First-principles data

We ran mBJ on tetragonal O6Sr2TiZr in P4mm and found that its calculated energy gap is 2.9 eV.
When orthorhombic CdS3Zn2 in Imm2 ((100) plane strained biaxially by -0.5%) is calculated with HSE06@PBE, the calculated energy gap is 2.6 eV.
When chalcopyrite GeP2Zn in I-42d ((001) plane strained biaxially by -3%) is calculated with AM05, the calculated energy gap is 1.0 eV. Measurements on unstrained GeP2Zn (I-42d) find a band gap of 2.0 eV (single crystal, absorption edge and electroreflectance).
When tetragonal CaHf2MgP4 in P4/mmm is calculated with LDA, the calculated energy gap is 0.0 eV.